Computed values

crystal; space group; theory; result; expt.
spinel Cr2CdO4; #227; r2SCAN+D4, with HSE06's ε∞; static dielectric constant κ 9.8; -
MnP-type NiSi; -; MACE-MPA-0 (a learned potential that was trained on PBE), at its own relaxed structure and not DFT's; volume per atom 12.1 Å³/atom; volume 12.10 Å³/atom (diffraction)